Computed values

1. In3AlGa3SbAs6 [Cm]: PBEsol shear modulus (Hill average) 32.12 GPa, Young's modulus (Hill average) 81.64 GPa, highest zone-centre vibration of the computed cell 335.2 cm⁻¹, energy of mixing from In3Ga4SbAs6 and In3Al4SbAs6 in the Cm structure -0.349 meV/atom, Poisson's ratio (Hill average) 0.271, Vickers hardness (empirical estimate) 4.850 GPa
2. Al$_3$NiCoTi [I4/mmm, No. 139]: PBEsol+SOC magnetic moment 0.08 μB per atom
3. NaI$_2$ [C2/m, No. 12]: PET-OMat-S (machine-learned potential) volume 41.0 Å³ per atom
4. B2Al3P2As3 [R3m]: HSE06 computed smallest direct gap 1.291 eV
5. AuZr [P4/mmm, No. 123], using the TiAu cell parameters: HSE06 computed band gap 0.00 eV
6. Sn$_2$Cs$_2$Br$_2$Cl$_3$I [Amm2, No. 38]: HSE06 mean distance from Br to its nearest neighbour 2.964 Å
7. Ag$_2$MgSiSe$_4$ [I$\bar{4}$2m, No. 121]: PBEsol+D3(BJ)-ATM elastic constant C44 16.99 GPa, highest zone-centre vibration of the computed cell 412.9 cm⁻¹, Poisson's ratio (Hill average) 0.401, longitudinal speed of sound in a polycrystal 3.952 km/s, transverse speed of sound in a polycrystal 1.604 km/s, elastic Debye temperature 187.9 K
8. KRhSe2 [R3m]: HSE06 computed band gap 1.77 eV
9. BiInRb$_2$I$_6$ [R$\bar{3}$, No. 148]: PBEsol shear modulus (Hill average) 4.06 GPa, Young's modulus (Hill average) 11.03 GPa, elastic constant C11 20.13 GPa, elastic constant C12 11.17 GPa, elastic constant C13 10.85 GPa
10. InPd$_2$Sr [P6$_3$/mmc, No. 194], -1% strain applied along the [11$\bar{2}$0] axis: HSEsol density of states within about 0.2 eV of the Fermi level 0.366 states/eV per atom, energy relative to the unstrained cell 1.021 meV/atom, uniaxial stress, positive in tension -1.322 GPa
11. Lu2Mn3NiSn4 [C222], on the lattice of Lu2Mn3NiGe4: MACE-MPA-0 (machine-learned potential) lowest optical phonon at the zone centre (negative if imaginary) -76.92 cm⁻¹
12. InAgAu$_2$Ni [P3m1, No. 156]: PET-OMat-S (machine-learned potential) lowest optical phonon at the zone centre (negative if imaginary) 60.30 cm⁻¹
13. AlGaZn$_2$La [Imm2, No. 44]: MACE-MPA-0 (machine-learned potential) bulk modulus 71 GPa
14. ordered Hf$_{0.25}$Zr$_{0.75}$O$_2$ [P1, No. 1]: PBEsol mean electronic relative permittivity 5.426, long-wavelength refractive index (mean over directions) 2.329
15. AlGaNiCu [P4mm, No. 99], using the PdNiGaAl cell parameters: r2SCAN mean distance to the nearest neighbour 2.540 Å, mean distance from the Cu site to its 14 nearest neighbours 2.770 Å
16. VZr$_2$C$_3$ [Immm, No. 71]: PBEsol bulk modulus 253 GPa
17. Fe$_2$MgO$_3$ [C2/m, No. 12], P = 4.5 GPa: PET-OMat-S (machine-learned potential) (remark: not the ground state; doubtful) volume 10.0 Å³ per atom
18. PbCdAg$_2$S$_2$Se$_2$ [Fmm2, No. 42], strained +3.6% in shear between [100] and [010]: r2SCAN (remark: without LO-TO splitting) highest zone-center phonon 267 cm⁻¹
19. MgSrC$_2$O$_6$ [R$\bar{3}$, No. 148]: r2SCAN lattice constant a 4.912 Å, lattice constant c 16.45 Å, density 3.361 g/cm³, mean distance to the nearest neighbour 1.491 Å, shortest distance from Sr to its first shell of neighbours 2.556 Å, longest distance from Sr to its first shell of neighbours 2.556 Å
20. Sc$_2$C [P$\bar{3}$m1, No. 164], -1% biaxial strain parallel to (0001): r2SCAN+D3(BJ)-ATM density of states within about 0.2 eV of the Fermi level 0.730 states/eV per atom, mean Fermi velocity 2.229 10⁵ m/s, energy relative to the unstrained cell 2.951 meV/atom, mean in-plane stress, positive in tension -2.693 GPa
21. BiHgAgF$_6$ [P3, No. 143]: vdW-DF3-opt1 volume 13.5 Å³ per atom
22. W3Mo2Ru [P4/mmm]: PET-OMAD-S (machine-learned potential) shear modulus (Hill average) 90.35 GPa, Young's modulus (Hill average) 245.5 GPa, elastic constant C11 389.2 GPa, elastic constant C12 250.2 GPa, elastic constant C13 230.3 GPa, elastic constant C33 403.5 GPa
23. Ba4Cu [Pm-3m]: PBEsol volume 50.8 Å³ per atom
24. K$_2$Fr$_2$BrCl$_3$ [Pm, No. 6]: HSE06 formation energy -1.97 eV per atom
25. PbSc$_3$ [P6$_3$/mmc, No. 194]: r2SCAN lowest optical phonon at the zone centre (negative if imaginary) 76.31 cm⁻¹
26. Ni$_2$ZrP$_2$ [P$\bar{3}$m1, No. 164]: PBEsol density 6.396 g/cm³, mean distance to the nearest neighbour 2.291 Å, lattice constant a 3.676 Å, lattice constant c 6.003 Å, mean distance from the Zr site to its 6 nearest neighbours 2.656 Å
27. Al$_2$GaN$_3$ [Imm2, No. 44], +2% equibiaxial strain in (001), other strain components zero: DD-r2SCANH computed band gap 4.94 eV; vs measured: Al2GaN3 (alloy, P63mc): band gap 4.87 eV (film, optical transmittance and reflectance)
28. Ba2Zn [Amm2]: PET-OMat-S (machine-learned potential) (remark: doubtful: it relaxed to a cell whose proportions differ from the given one's by over 8%) formation energy -0.05 eV per atom
29. ordered Ge$_{0.625}$Si$_{0.375}$ [Amm2, No. 38]: HSE06 computed smallest direct gap 1.019 eV
30. LuNbO4 [P4/nbm]: HSE06+BSE (remark: doubtful) binding energy of the lowest direct exciton 0.984 eV, refractive index at 589 nm with excitons 2.209
31. MoSiSb [P4/nmm, No. 129]: PBEsol formation energy -0.21 eV per atom
32. NbHfSi$_2$C$_4$ [P3m1, No. 156], -1.5% biaxial strain parallel to (0001): r2SCAN density of states within about 0.2 eV of the Fermi level 0.371 states/eV per atom, energy relative to the unstrained cell 6.619 meV/atom, mean in-plane stress, positive in tension -5.692 GPa